Task: estimate the MACE-MPA-0 (machine-learned potential) result for TaW₄Ru (space group P3̄m1).
Answer: elastic tensor component C44 109.2 GPa, ν_VRH 0.333, speed of sound (longitudinal, polycrystalline) 5.063 km s⁻¹, polycrystalline transverse sound velocity 2.535 km s⁻¹ and Debye temperature (elastic) 336.0 K

Task: estimate the r2SCAN result for ScZrW₄ (space group F4̄3m) (biaxially strained by -1.5% in the (111) plane).
Answer: lowest zone-center optical phonon frequency (negative if imaginary) 134.7 cm⁻¹

Task: estimate the r2SCAN result for MgGaTlSe₂Te₂ (space group C2) (+4.5% shear, axes [001] and [010]).
Answer: strain energy 3.794 meV/atom and shearing stress 0.872 GPa

Q: What does r2SCAN give for Ta₄CuGa (space group I422)?
A: The average DOS within approximately ±0.2 eV of the Fermi level is 0.582 states/eV per atom, the direction-averaged ωp is 2.965 eV, the intraband plasma frequency ωp (E ∥ ab) is 2.567 eV, the Drude plasma energy ħω_p along the c axis is 3.633 eV, the direction-averaged ρλ is 19.25 10⁻¹⁶ Ω m² and the basal-plane ρλ is 25.58 10⁻¹⁶ Ω m².

Q: What does PET-OMAD-S (machine-learned potential) give for CdHgZn2Se4 (space group P3m1) (+2.25% shear strain between [11-20] and [1-100]) (remark: without LO-TO splitting)?
A: The ω_max(Γ) is 223 cm⁻¹.

Q: What does r2SCAN give for CaSb₂HfO₆ (space group R3) (at the lattice parameters of CaSb₂TiO₆)?
A: The lowest zone-center optical phonon frequency (negative if imaginary) is 76.63 cm⁻¹, the relative permittivity εr (electronic contribution, averaged over directions) is 4.179, the static refractive index n(0) averaged over directions is 2.044 and the optical birefringence (extraordinary minus ordinary) is -0.073.

Q: What does HSE06 give for ordered GaAs₀.₄Sb₀.₆ (space group Imm2)?
A: The theoretical smallest valence-to-conduction band gap at the same k-point is 0.668 eV.

Task: estimate the TASK result for silver tetrathiotungstate (space group I4̄2m) ([100] axis strained uniaxially by +3%).
Answer: theoretical smallest valence-to-conduction band gap at the same k-point 2.005 eV

Q: What does r2SCAN give for YCuGa₂Al₄ (space group P4/mmm)?
A: The average volume per atom is 17.7 Å3/atom.

Task: estimate the LDA result for B-Ta2O5 (space group C2/c) (remark: doubtful: it includes the strain energy of another functional's geometry).
Answer: E_f -3.20 eV per atom
In the lab, Ta2O5 (phase not stated) shows a formation enthalpy of -2031.8 kJ/mol.

Task: estimate the rVV10 result for GaBiSe (space group P2₁/m).
Answer: lowest zone-center optical phonon frequency (negative if imaginary) 36.22 cm⁻¹

Task: estimate the DD-RSH-CAM result for RhAl₃S₆ (space group R3̄) ([0001] axis strained uniaxially by +1.6%).
Answer: theoretical band-gap energy 2.12 eV

Q: What does PBEsol give for germanium disulphide (space group P3₁21) (biaxially strained by +0.75% in the (0001) plane)?
A: The strain energy is 0.466 meV/atom and the mean biaxial stress (tension positive) is 0.433 GPa.

Q: What does r2SCAN give for BaTa2As2O11 (space group R-3m) (remark: doubtful: two programs disagree under PBEsol)?
A: The shortest O nearest-neighbour distance is 1.650 Å.

Task: estimate the r2SCAN result for RbMgSb (space group P4/nmm) (remark: without LO-TO splitting).
Answer: ω_max(Γ) 262 cm⁻¹

Task: estimate the HSE06 result for KLaPbF6 (space group P3).
Answer: theoretical band-gap energy 6.53 eV

Task: estimate the PBEsol result for CaLaAgS₃ (space group P2₁/m).
Answer: E_f -1.67 eV per atom

Task: estimate the GFN1-xTB (tight binding) result for ordered Si₀.₁₂₅Ge₀.₈₇₅ (space group P4̄m2) (remark: without LO-TO splitting).
Answer: ω_max(Γ) 313 cm⁻¹

Task: estimate the TM result for InScMo2O8 (space group P-3m1).
Answer: E_f -2.16 eV per atom

Q: What does PBEsol give for Ir₄PdAuZn₆ (space group I4/mmm) ([001] axis strained uniaxially by -1%)?
A: The lowest zone-center optical phonon frequency (negative if imaginary) is 64.92 cm⁻¹.

Q: What does GFN1-xTB (tight binding) give for Al3P2As (space group P3m1)?
A: The G_VRH is 34.44 GPa, the VRH Young's modulus is 88.65 GPa, the elastic tensor component C11 is 123.4 GPa, the elastic tensor component C12 is 46.53 GPa, the elastic tensor component C13 is 38.42 GPa and the elastic tensor component C33 is 131.4 GPa.

Q: What does MACE-MPA-0 (machine-learned potential) give for CsAlS2 (space group C2/c)?
A: The average volume per atom is 32.3 Å3/atom.

Task: estimate the SevenNet-0 (machine-learned potential) result for Ta6O (space group C2/m) (remark: without LO-TO splitting).
Answer: ω_max(Γ) 343 cm⁻¹

Task: estimate the MACE-MPA-0 (machine-learned potential) result for MnP-type nickel monosilicide (space group Pnma) ([010] axis strained uniaxially by +0.75%).
Answer: average volume per atom 12.1 Å3/atom
In experiments on unstrained NiSi (Pnma), the volume is 12.10 Å³/atom (diffraction).